MgZnO2 (space group P4/mmm); r²SCAN; electron band mass 0.26 m₀
rhombohedral ScCuO2, +3% (10-10) biaxial strain; TASK (remark: doubtful); directional harmonic mean hole mass ⟨1/mh*⟩⁻¹ 1.036 m₀
ScAu (space group Pm-3m); r²SCAN; volume per atom 19 A^3/atom; vs experiment: volume = 19.14 Å³/atom (diffraction)
B1 LiCl, +3.6% biaxial strain in (001), no Poisson relaxation; GGA-PBEsol (remark: doubtful); directional harmonic mean hole mass ⟨1/mh*⟩⁻¹ 1.146 m₀
TiPdGe (space group F-43m); GW (G0W0 from PBE); calculated energy gap 0.8 eV
Al2PAs (space group P3m1), +1.2% biaxial strain in the (0001) plane; GGA-PBE; calculated energy gap 1.7 eV
rutile SnO2 (space group P42/mnm); HSE06; calculated energy gap 2.6 eV; vs experiment: band gap = 3.6 eV (n-type)
zinc blende InP, pressurized to 6 GPa; GGA-PBE; electron band mass 0.08 m₀; vs experiment: InP (zincblende, F-43m) at ambient pressure: electron mass = 0.077 m_e (300 K)
B2NP (space group P-4m2), -1.5% (001) biaxial strain; GGA-PBEsol; bulk modulus 257 GPa
TiAgIrAl (space group F-43m); SCAN; volume per atom 15 A^3/atom
wurtzite ZnO, pressurized to 2 GPa; GGA-PBEsol; dilatation ΔV/V -1.292 %
zinc blende SiC, +2% [110] uniaxial strain, lateral dimensions fixed; PET-MAD-S 1.6 (machine-learned potential); E_strained − E_unstrained 5.775 meV per atom; tension-positive uniaxial stress 8.872 GPa
InAlP2 (space group P-4m2), +0.8% (100) biaxial strain; PBE+D3(BJ); electron band mass 0.32 m₀
antifluorite Mg2Ge; GGA-PBE; calculated smallest direct gap 0.966 eV; vs experiment: smallest direct gap = 1.6 eV (fluorite, Γ15 to Γ1 transition, from optical spectra)
rock salt NaBr; HSE06@PBE; calculated energy gap 5.3 eV; vs experiment: band gap = 7.1 eV
alpha-Ti, pressurized to 6 GPa; GGA-PBEsol; lowest optical phonon frequency at Γ (imaginary shown as negative) 123.6 cm⁻¹; phonon-induced electrical resistivity parallel to the basal plane at room temperature 48.42 μΩ cm; 300 K lattice-scattering resistivity along c 45.20 μΩ cm; electron-phonon coupling constant λ 0.650; average distance an electron travels between collisions at room temperature 2.677 nm; vs experiment: Ti (P63/mmc) at ambient pressure: electron–phonon coupling constant = 0.38 (by McMillan's formula, from Tc and Debye temperature, mu* = 0.13); Ti (hexagonal, P63/mmc) at ambient pressure: resistivity = 45.4 μΩ cm (single crystal, in the basal plane, 298 K), resistivity = 48 μΩ cm (single crystal, along c, 298 K)